Computed values

| Compound | Symmetry | Case | Theory | Result | observed |
|---|---|---|---|---|---|
| InGa₂AlO₆ | #61 | - | DFT (r2SCAN) | magnetization M 0.00 μB per atom | - |
| Sr₂SnWO₆ | #2 | - | r²SCAN+rVV10 | theoretical band-gap energy 1.69 eV | - |
| SiO₂ | #122 | - | hybrid DFT (HSE06) | theoretical band-gap energy 6.80 eV | SiO2 (phase not stated): band gap 9.0 eV (300 K) |
| CaYFe₂Ge₂Si₂ | #38 | - | DFT (r2SCAN) | theoretical band-gap energy 0.00 eV | - |
| LaYCrO₆ | #2 | - | DFT (r2SCAN) | theoretical density 5.25 g/cm³; energy above the convex hull of competing phases 0 meV per atom; energy of cohesion 6.20 eV atom⁻¹ | - |
| Y2Cu2MgS5 | C2/m | - | PET-MAD, harmonic, on a structure that the potential relaxed and DFT didn't | frequency of the softest zone-centre optic mode with a machine-learning interatomic potential (negative when imaginary) 56 cm-1; maximum phonon frequency at Γ from a machine-learned interatomic potential (no NAC) 330 cm-1; lowest cell-doubling zone-boundary phonon frequency (MLIP, imaginary modes shown as negative) 37 cm-1; largest imaginary phonon frequency from a machine-learning potential (given as negative, 0 if none) 0 cm-1; phonon ω_max (MLIP) 361 cm-1; average phonon frequency from a machine-learning interatomic potential 188 cm-1 | - |
| NbV₃Cr₄Al₄ | #164 | double counting: fixed, bands: r2scan, kelvin: 600 | r²SCAN+DMFT at 600 K with a fixed double counting, paramagnetic | DMFT-calculated electronic gap of the paramagnet 0.0 eV; max. long-lived local moment m_z (DMFT, PM phase) 1.33 μ_B; max. local √⟨m_z²⟩ (DMFT) 2.40 μ_B | - |
| arsenolite (As4O6) | Fd-3m | - | DFT (r2SCAN) | bulk modulus B 9 GPa | bulk modulus 7 GPa (synchrotron powder XRD equation of state) |